crystal & space group & system & theory & volume per atom [Å^3/atom] & measured \\
\hline
HfSi$_3$O$_8$ & C2/m & - & MACE-MPA-0+D3(BJ) (machine-learned potential) & 8.9 & - \\
PbZnSeTe & R3m & - & DFT (PBE) & 30.4 & - \\
alpha-BaSnP$_2$O$_8$ & - & uniaxial strain ε = +2.4% along [001] & r2SCAN+D3(BJ)-ATM & 14.2 & unstrained BaSnP2O8 (C2/m): volume 14.13 Å³/atom (293 K, diffraction) \\
ordered CdSe$_{0.25}$Te$_{0.75}$ & P-4m2 & - & DFT (PBE) & 35.1 & - \\